GeSi2O6 in No. 5 by DFT-HSE06 → calculated largest gap near EF 6.315 eV, calculated electronic gap between occupied and empty levels 6.315 eV
ordered In0.5Al0.5P in No. 115, neutral vacant P site (next to 4 Al), simulation box of 32 atoms by DFT-r2SCAN (remark: doubtful) → calculated largest gap near EF 0.762 eV [experimental value: In0.5Al0.5P (zincblende random alloy, F-43m): smallest direct gap = 2.6 eV (film, low-temperature optical absorption)]
RbPb2I5 in No. 140, Se-on-I substitution (4-fold site), x_Se = 10% by HSE06@PBE → calculated largest gap near EF 1.782 eV, calculated electronic gap between occupied and empty levels 0.993 eV, total spin moment per cell 1 μB, maximum local spin moment 0.319 μB
willemite-II Si3N4 in I-43d, Ga substituting for Si, 1 in 12 by DFT-HSE06 (remark: doubtful: the run may have ended in a false, metastable or unconverged electronic or spin state) → calculated largest gap near EF 5.143 eV, calculated electronic gap between occupied and empty levels 0.000 eV, total spin moment per cell 0.236 μB, maximum local spin moment 0.020 μB [experimental value: undoped Si3N4 (amorphous): band gap = 5.0 eV (298 K)]
ordered Ga0.5Al0.5N in No. 156 by HSE06@PBE → calculated largest gap near EF 4.224 eV, calculated electronic gap between occupied and empty levels 4.224 eV
Ta2O5 in No. 65, N-on-O substitution (site 3 of 3), x_N = 5% by HSE06@PBE (remark: doubtful) → calculated largest gap near EF 2.455 eV [experimental value: undoped Ta2O5 (phase not stated): band gap = 3.9 eV]
Ba2YInTe5 in No. 4 by rev-vdW-DF2 → calculated largest gap near EF 0.707 eV, calculated electronic gap between occupied and empty levels 0.707 eV [experimental value: Ba2YInTe5 (Cmc21): band gap = 1.36 eV (powder, diffuse reflectance)]
rock-salt MgS in No. 225, neutral vacant S site, simulation box of 32 atoms by HSE03 → calculated largest gap near EF 1.764 eV, calculated electronic gap between occupied and empty levels 1.764 eV
CdInGaSe4 in No. 82 by DFT (LDA) → calculated largest gap near EF 0.892 eV, calculated electronic gap between occupied and empty levels 0.892 eV
corundum-type In2O3, Cd-on-In substitution, x_Cd = 12.5% by DFT-PBEsol → calculated largest gap near EF 0.920 eV, calculated electronic gap between occupied and empty levels 0.000 eV [experimental value: undoped In2O3 (corundum (α), R-3c): optical gap = 3.7 eV]
Ga5AlAs6 in No. 146, neutral vacant Al site, simulation box of 48 atoms by DFT-PBE → calculated largest gap near EF 0.283 eV, calculated electronic gap between occupied and empty levels 0.000 eV
BiSbSeTe2, sheet by DFT-HSE06 → calculated largest gap near EF 1.210 eV, calculated electronic gap between occupied and empty levels 1.210 eV
defect chalcopyrite CdIn2Se4 by rVV10 → calculated largest gap near EF 0.800 eV, calculated electronic gap between occupied and empty levels 0.800 eV [experimental value: band gap = 1.3 eV (β, indirect, absorption edge)]
Hf3Ti3N4O6 in Cm, neutral Ti-on-Hf antisite (site 2 of 3), 48-atom cell by DFT-r2SCAN → calculated largest gap near EF 2.285 eV, calculated electronic gap between occupied and empty levels 2.285 eV
ordered InTe0.5Se0.5, sheet by PBE+D4 → calculated largest gap near EF 1.155 eV, calculated electronic gap between occupied and empty levels 1.155 eV
ordered Hf0.75Zr0.25O2 in No. 121, Si-on-Hf substitution (site 2 of 2), substitution level 1/6 by DFT-PBEsol → calculated largest gap near EF 4.030 eV, calculated electronic gap between occupied and empty levels 4.030 eV
SiO2 in No. 70 by HSE06@PBE → calculated largest gap near EF 7.614 eV, calculated electronic gap between occupied and empty levels 7.614 eV [experimental value: SiO2 (phase not stated): band gap = 9.0 eV (indirect)]
ordered In0.5Ga0.5S0.5Se0.5 in No. 187 by r²SCAN+D4 → calculated largest gap near EF 1.227 eV, calculated electronic gap between occupied and empty levels 1.227 eV
ordered Ge1.5Si1.5N4 in No. 44, B-on-Ge substitution (6-fold site), substitution level 1/6 by DFT-r2SCAN → calculated largest gap near EF 1.950 eV, calculated electronic gap between occupied and empty levels 0.000 eV
ordered MoS0.5Se1.5 in No. 156, Sb-on-Se substitution (site 1 of 3), substitution level 1/12 by DFT (LDA) (remark: doubtful: the moment doesn't fit the electron count, so bands are partly filled on this k-mesh) → calculated largest gap near EF 0.628 eV, calculated electronic gap between occupied and empty levels 0.000 eV
BiIr2NbS8, neutral vacant Ir site (site 2 of 2) in a sheet, simulation box of 36 atoms by DFT-PBEsol → calculated largest gap near EF 0.253 eV, calculated electronic gap between occupied and empty levels 0.030 eV
NaCrSe2 in No. 166 by B3LYP → calculated largest gap near EF 1.986 eV, calculated electronic gap between occupied and empty levels 1.986 eV, maximum local spin moment 2.939 μB [experimental value: ordered moment = 2.3 μB (for Cr, neutron diffraction)]
Cs2PbO3 in No. 63 by DFT-PBEsol → calculated largest gap near EF 1.617 eV, calculated electronic gap between occupied and empty levels 1.617 eV
ordered Si0.5Ge0.5 in No. 156 by GFN1-xTB (tight binding) → calculated largest gap near EF 0.205 eV, calculated electronic gap between occupied and empty levels 0.205 eV [experimental value: Si0.5Ge0.5 (alloy, amorphous): optical gap = 1.45 eV (film, hydrogenated a-Si,Ge:H, about 50 at.% Ge, glow discharge, Tauc plot)]
ordered Hf0.5Zr0.5O2 in No. 119 by DFT (LDA) → calculated largest gap near EF 3.958 eV, calculated electronic gap between occupied and empty levels 3.958 eV
MgZn2S2Se in No. 156, neutral Se interstitial, simulation box of 24 atoms by DFT-PBEsol → calculated largest gap near EF 1.587 eV, calculated electronic gap between occupied and empty levels 1.587 eV
ordered AlAs0.5P0.5 in No. 115 by PBEsol+D3(BJ) → calculated largest gap near EF 1.121 eV, calculated electronic gap between occupied and empty levels 1.121 eV
GeSi3O8 in C2, neutral Si vacancy (site 2 of 2), 24-atom cell by DFT-PBE → calculated largest gap near EF 2.871 eV, calculated electronic gap between occupied and empty levels 0.897 eV
ordered AlP0.5As0.25Sb0.25 in No. 25, S-on-As substitution, substitution level 1/4 by rSCAN → calculated largest gap near EF 0.476 eV, calculated electronic gap between occupied and empty levels 0.000 eV
Ba2ZrSnO6 in No. 123, N-on-O substitution (next to 2 Sn), x_N = 16.7% by DFT (LDA) → calculated largest gap near EF 2.218 eV, calculated electronic gap between occupied and empty levels 0.000 eV [experimental value: undoped BaZr0.5Sn0.5O3 (alloy, Pm-3m): band gap = 4.2 eV (UV-vis diffuse reflectance at room temperature)]
6H-SiC, P-on-Si substitution (site 1 of 3), x_P = 5.56% by GFN1-xTB (tight binding) → calculated largest gap near EF 2.160 eV, calculated electronic gap between occupied and empty levels 0.000 eV [experimental value: undoped SiC (6H, P63mc): band gap = 3.03 eV (0 K, indirect)]
GaAl2PAs2 in No. 156, neutral P interstitial, simulation box of 24 atoms by DFT-r2SCAN (remark: doubtful) → calculated largest gap near EF 0.343 eV